Computed values

galena (PbS) (Fm-3m) was studied in PET-OMAD-S (machine-learned potential), where its bulk modulus equals 53 GPa. When it is measured, the bulk modulus is 51 GPa (alpha, rock salt (B1), angle-dispersive powder XRD in DAC).